First-principles data

| Formula | Space group | System | experiment | Functional | Calculated E_g^dir [eV] |
|---|---|---|---|---|---|
| CaMgNH | I4_1md | +1.5% biaxial strain in the (100) plane | - | r2SCAN0 | 3.716 |
| KInSe2 | I-42d | - | KInSe2 (C2/c): optical gap = 2.71 eV (at an unstated temperature, from a Tauc plot of absorption, on a film) | BLYP | 1.409 |
| HfPtS2Se2 | Pm | +2.25% shear strain between [010] and [100] | - | PBEsol | 0.669 |
| copper aluminum ditelluride (CuAlTe2) | - | 2D sheet, +6% uniaxial strain in its plane, at right angles to a shortest lattice vector | - | GLLB-SC | 1.426 |